Calculated properties

Task: estimate the r²SCAN+D3(BJ) result for AlB5N5P (space group P3m1).
Answer: mean atomic volume 10.3 A^3/atom

Task: estimate the PBE+D3(BJ) result for monoclinic TaTi₂SnSe₈ (space group P2/m, No. 10).
Answer: mean atomic volume 22.5 A^3/atom

Q: What does r²SCANh give for berlinite (aluminum phosphate) (space group P3₁21, No. 152) (at 15 GPa)?
A: The calculated band-gap energy is 7.98 eV.
In experiments on AlPO4 (phase not stated) at ambient pressure, the optical gap is 8.1 eV.

Q: What does MACE-MPA-0 (machine-learned potential) give for body-centered cubic molybdenum (at 5 GPa)?
A: The mean atomic volume is 15.4 A^3/atom.
Experiment gives Mo (Im-3m) at ambient pressure a volume of 15.57 Å³/atom (diffraction).

Task: estimate the PBE result for trigonal InAl₂AsSb₂ (space group P3m1, No. 156).
Answer: mean atomic volume 29.7 A^3/atom

Q: What does r2SCAN give for ZrCuHg2 (space group F-43m) (+2% biaxial strain in the (001) plane)?
A: The mass density is 12.23 g/cm³, the avg. NN distance rNN is 2.907 Å, the shortest Zr nearest-neighbour distance is 2.907 Å, the first-shell Zr bond distance (max.) is 2.907 Å and the lattice strain perpendicular to the (001) planes is -3.200 %.

Q: What does PBE give for tetragonal ZnPbS₂ (space group P4/mmm, No. 123)?
A: The mass density is 6.251 g/cm³, the avg. NN distance rNN is 2.803 Å, the lattice parameter a is 3.994 Å, the lattice parameter c is 5.607 Å and the average Zn-site bond length (6 nearest neighbors) is 2.817 Å.

Q: What does PBEsol give for Zr2NbWC4 (space group C2/m) (+1.2% uniaxial strain along [100])?
A: The density of electronic states g(E) within roughly 0.2 eV on either side of the Fermi level is 0.316 states/eV per atom, the strain energy Es is 2.180 meV/atom and the σ_uniaxial (tensile > 0) is 5.256 GPa.

Task: estimate the r2SCAN result for orthorhombic BaVO₂S (space group Pmm2, No. 25) (+0.75% uniaxial strain along [010]).
Answer: density of electronic states g(E) within roughly 0.2 eV on either side of the Fermi level 0.254 states/eV per atom, DOS spin polarization near EF 98.91 % and maximum local spin moment 1.003 Bohr magnetons

Task: estimate the PBE result for NaCl-type ytterbium monoselenide (remark: doubtful; without LO-TO splitting).
Answer: maximum zone-center phonon frequency (no LO-TO splitting) 126 cm^-1

Q: What does PBEsol give for monoclinic In₂GaAlO₆ (space group Cm, No. 8) (+1% biaxial strain in the (001) plane)?
A: The mean atomic volume is 11.8 A^3/atom.

Task: estimate the PBEsol result for triclinic sodium orthogermanate (space group P1̄, No. 2).
Answer: calculated lowest direct bandgap 2.981 eV

Q: What does GFN1-xTB (tight binding) give for CuPt-ordered InGaP₂ (space group R3m, No. 160) (-1% biaxial strain in the (0001) plane) (remark: without LO-TO splitting)?
A: The maximum zone-center phonon frequency (no LO-TO splitting) is 349 cm^-1.
Experiment gives unstrained InGaP2 (alloy, F-43m) a highest zone-centre phonon of 372 cm⁻¹ (infrared transmission).

Task: estimate the PBE+D3(BJ) result for trigonal Mo₂SSe₃ (space group P3̄m1, No. 164) (+0.75% biaxial strain in the (0001) plane).
Answer: hole eff. mass (directional harmonic avg.) 0.866 mₑ, strain energy Es 1.391 meV/atom and average in-plane normal stress (+ tensile, − compressive) 1.706 GPa

Task: estimate the GW (G0W0 from PBE) result for wurtzite GaAs (space group P63mc).
Answer: calculated lowest direct bandgap 1.336 eV
As measured, GaAs (F-43m) has a band gap of 1.42 eV (298 K, direct).

Q: What does MACE-MPA-0 (machine-learned potential) give for InGaO3 (space group R3c) (+1.5% biaxial strain in the (0001) plane)?
A: The mean atomic volume is 11.6 A^3/atom.
In experiments on unstrained InGaO3 (P63/mmc), the volume is 11.42 Å³/atom (diffraction).

Q: What does SevenNet-l3i5 (machine-learned potential) give for hexagonal Ru₄SiPb (space group P6̄m2, No. 187) (remark: without LO-TO splitting)?
A: The maximum zone-center phonon frequency (no LO-TO splitting) is 220 cm^-1.

Task: estimate the PBE result for monoclinic Ti₃Fe₅P₄ (space group Pm, No. 6).
Answer: formation energy -0.93 eV/atom

Q: What does PBEsol give for hexagonal RuMo (space group P6̄m2, No. 187) (on the lattice of RuIr)?
A: The density of electronic states g(E) within roughly 0.2 eV on either side of the Fermi level is 0.878 states/eV per atom, the Fermi-surface average of vF is 5.270 10⁵ m/s, the intraband plasma frequency ωp (isotropic average) is 7.678 eV, the Drude plasma frequency for light polarized in the basal plane is 8.000 eV, the intraband plasma energy for polarisation parallel to the c axis is 6.989 eV and the product of resistivity and electron mean free path, averaged over directions is 5.469 10⁻¹⁶ Ω m².

Task: estimate the PBE result for tetragonal Hf₃ZrO₈ (space group P4̄m2, No. 115) (+1.5% uniaxial strain along [100], other dimensions held).
Answer: strain energy Es 2.492 meV/atom and σ_uniaxial (tensile > 0) 5.106 GPa

Task: estimate the PBEsol result for tetragonal GdRu₄Ga₈ (space group I4/mmm, No. 139) (+1.5% biaxial strain in the (001) plane).
Answer: density of electronic states g(E) within roughly 0.4 eV on either side of the Fermi level 0.764 states/eV per atom, DOS spin polarization near EF -0.07 %, maximum local spin moment 6.785 Bohr magnetons, strain energy Es 4.749 meV/atom and average in-plane normal stress (+ tensile, − compressive) 2.952 GPa

Task: estimate the PBE result for SrMgS2 (space group R-3m) (+2% uniaxial strain along [11-20]) (remark: without LO-TO splitting).
Answer: maximum zone-center phonon frequency (no LO-TO splitting) 270 cm^-1

Q: What does rev-vdW-DF2 give for CdSn2Se2Te (space group C2)?
A: The density of electronic states g(E) within roughly 0.4 eV on either side of the Fermi level is 0.120 states/eV per atom.

Task: estimate the PBEsol result for ZrTiO4 (space group Cm) (+1.2% biaxial strain in the (010) plane).
Answer: strain energy Es 3.472 meV/atom and average in-plane normal stress (+ tensile, − compressive) 3.533 GPa